crystal & space group & system & functional & remark & result & lab value \\
\hline
As2 Ga4 In1 N3 & R3m & - & PET-OMAD-S (machine-learned potential) & - & mean atomic volume 16 Å³/atom & - \\
w-aluminium nitride & - & - & RPBE & - & mean atomic volume 11 Å³/atom & volume = 10.43 Å³/atom (diffraction) \\
Ga2Te3 & Cc & - & LDA & - & mean atomic volume 30 Å³/atom & - \\
Au1 In1 S3 & C2/c & (100) biaxial strain, ε = +1.2% & PBEsol & - & directional harmonic mean hole mass ⟨1/m$_{h}$*⟩⁻¹ 1.628 mₑ & - \\
Cd1 Se1 Sn1 Te1 & R3m & - & rev-vdW-DF2 & - & electronic DOS in a window of about ±0.2 eV centered on the Fermi energy 0.161 states/eV per atom; avg. Fermi velocity v$_{F}$ 4.967 10⁵ m/s & - \\
O6 Pb1 Sr2 Zr1 & Amm2 & - & PBE & - & ΔE$_{f}$ -2.4 eV atom⁻¹ & - \\
marcasite FeS2 & Pnnm & +3% biaxial strain in the (001) plane, other dimensions held & PBE & - & ΔE vs. the undeformed cell 25.39 meV/atom; mean in-plane stress (negative in compression) 9.489 GPa & - \\
CsCl-type rubidium fluoride & - & - & WC & doubtful: it includes the strain energy of another functional's geometry & total energy with respect to the NaCl-type structure 85.03 meV/atom & - \\
Si5 Sn3 & C2/c & lattice fixed to that of Ge$_{3}$Si$_{5}$ & PBE & - & theoretical lowest direct band-gap energy E$_{dir}$ 0.336 eV & - \\
Cs$_{2}$TiF$_{6}$ (cesium hexafluorotitanate(IV)) & P$\bar{3}$m1 & - & PBEsol & without LO-TO splitting & highest Γ-point phonon frequency 577 1/cm & - \\
K1 La1 O6 Sn2 & P4/mmm & - & PBE & - & theoretical lowest direct band-gap energy E$_{dir}$ 1.677 eV & - \\
Bi3 S1 Sb1 Te5 & P1 & [010], [100] shear strain component = +1.5% & HSE06@PBE & - & theoretical lowest direct band-gap energy E$_{dir}$ 0.601 eV & - \\